Calculated properties

| Formula | Space group | System | Functional | Remark | Result | experiment |
|---|---|---|---|---|---|---|
| TaV2 Laves phase | Fd-3m, no. 227 | biaxial ε∥ = -0.8%, (111) plane | DFT (PBEsol) | without LO-TO splitting | highest zone-center phonon 376 cm⁻¹ | - |
| intermetallic V3Mo2 | I4/mmm, no. 139 | - | DFT (PBEsol) | - | phonon-limited resistivity at 300 K 10 μΩ cm | - |
| Sb2S | P4/nmm, no. 129 | - | r2SCAN+D3(BJ) | - | density 5.821 g/cm³; mean distance to the nearest neighbour 2.801 Å; lattice constant a 3.556 Å; lattice constant c 12.44 Å; mean distance from the Sb site to its first shell of neighbours 3.387 Å | - |
| cesium yttrium indium iodide CsYIn2I6 | R3, no. 146 | - | HSE06 hybrid DFT | - | calculated band gap 2.7 eV | - |
| Pb4CdSTe4 | R-3m | at 2 GPa | CHGNet 0.3.0 (machine-learned potential) | - | lowest optical phonon at the zone centre (negative if imaginary) 18.44 cm⁻¹ | - |
| Cd6SeS5 | P-62m, no. 189 | - | r2SCAN meta-GGA | - | electron effective mass 0.12 electron masses | - |
| HgZn3S3Te | R3m, no. 160 | uniaxially strained by +1.6% along [1-100] | r2SCAN+D4 | - | calculated band gap 0.0 eV | - |
| La3AlO | Pm-3m | +1.12% shear strain between [110] and [001] | LDA+SOC | - | density of states within about 0.2 eV of the Fermi level 0.642 states/eV per atom | - |
| Sc3Cu3SiGe2 | P-62m, no. 189 | - | PET-OMat-S (machine-learned potential) | without LO-TO splitting | highest zone-center phonon 295 cm⁻¹ | - |
| zinc tin telluride Zn3SnTe4 | I-42m, no. 121 | - | DFT (PBEsol) | without LO-TO splitting | highest zone-center phonon 185 cm⁻¹ | - |
| mercury aluminum tin bromide HgAl2SnBr4 | C2/m, no. 12 | - | DFT (PBEsol) | - | volume 30 Å³ per atom | - |
| tantalum nickel arsenide TaNiAs | P63/mmc, no. 194 | - | AM05 | - | density of states within about 0.2 eV of the Fermi level 0.437 states/eV per atom | - |
| magnesium mercury telluride Mg3HgTe4 | Pm, no. 6 | at the lattice parameters of Cd3HgTe4 | r2SCAN meta-GGA | - | lowest optical phonon at the zone centre (negative if imaginary) 26.65 cm⁻¹ | - |
| Hg3Zn5S5Se3 | P3m1, no. 156 | biaxial ε∥ = -2.4%, (0001) plane | PET-OMAD-S (machine-learned potential) | - | energy relative to the unstrained cell 8.933 meV/atom; mean in-plane stress, positive in tension -2.716 GPa | - |
| Ag2CdSnSe2S2 | Pm, no. 6 | - | PET-OMAD-S (machine-learned potential) | - | shear modulus (Hill average) 10.79 GPa; Young's modulus (Hill average) 30.28 GPa; highest zone-centre vibration of the computed cell 293.6 cm⁻¹; energy of mixing from Ag2CdSnS4 and Ag2CdSnSe4 in the Pm structure 8.546 meV/atom; Poisson's ratio (Hill average) 0.403; longitudinal speed of sound in a polycrystal 3.491 km/s | - |
| Na2H2I3Br | Fmm2, no. 42 | - | DFT (PBEsol) | - | mean electronic relative permittivity 3.990; long-wavelength refractive index (mean over directions) 1.998 | - |
| NbW3S2Se6 | P3m1 | - | DFT-LDA | - | density of states within about 0.4 eV of the Fermi level 0.234 states/eV per atom | - |
| lead zinc selenide PbZn3Se4 | P-43m, no. 215 | - | DFT (PBEsol) | without LO-TO splitting | highest zone-center phonon 191 cm⁻¹ | - |
| Sr2BN2H | R-3m | - | PET-MAD-S 1.6 (machine-learned potential) | - | volume 19 Å³ per atom | - |
| intermetallic ZrLiAg | P4/nmm, no. 129 | - | r2SCAN meta-GGA | - | calculated band gap 0.0 eV | - |
| magnesium zinc cadmium oxide Mg2ZnCd3O6 | P1, no. 1 | - | r2SCAN+D4 | doubtful | hole mass (harmonic mean over directions) 0.718 m_e | - |
| ScPt2In | P63/mmc | - | PET-OMat-S (machine-learned potential) | - | shear modulus (Hill average) 30.45 GPa; Young's modulus (Hill average) 84.91 GPa; elastic constant C11 198.6 GPa; elastic constant C12 119.1 GPa; elastic constant C13 100.2 GPa; elastic constant C33 176.7 GPa | - |
| magnesium mercury iodide Mg2HgI4 | R-3m, no. 166 | - | r2SCAN+rVV10 | - | electron effective mass 0.45 electron masses | - |
| ScPtAl | P-62m | - | DFT (PBEsol) | - | calculated band gap 0.0 eV | - |
| Hg2Cd3S4Se | R3m, no. 160 | biaxial ε∥ = +3%, (0001) plane | DFT-LDA | - | energy relative to the unstrained cell 13.35 meV/atom; mean in-plane stress, positive in tension 2.790 GPa | - |
| barium thallium oxide Ba2Tl2O5 | Ima2, no. 46 | - | MACE-MPA-0 (machine-learned potential) | - | volume 19 Å³ per atom | Ba2Tl2O5 (Pnma): volume 18.17 Å³/atom (diffraction) |
| MnC2N2S2 | P-1, no. 2 | - | PBEsol+DMFT | - | largest lasting moment of a d shell in the paramagnet 4.735 μB; largest instantaneous moment of a d shell 4.764 μB | - |
| MgCaO2 | R-3m | -0.8% biaxial strain in the (0001) plane | HSE06 hybrid DFT | - | calculated band gap 6.1 eV | - |
| Mg2HgZnTe3Se | Pm, no. 6 | - | r2SCAN meta-GGA | - | calculated band gap 1.2 eV | - |
| intermetallic TiWPt6 | P-6m2, no. 187 | - | DFT-LDA | - | formation energy -0.6 eV per atom | - |
| lead magnesium sulfide Pb2MgS3 | P-3m1, no. 164 | - | DFT (PBEsol) | - | formation energy -0.8 eV per atom | - |
| aluminum gallium sulfide Al3GaS6 | P1, no. 1 | - | DFT (PBEsol) | - | longitudinal speed of sound in a polycrystal 4.957 km/s; transverse speed of sound in a polycrystal 3.000 km/s; elastic Debye temperature 356.1 K | - |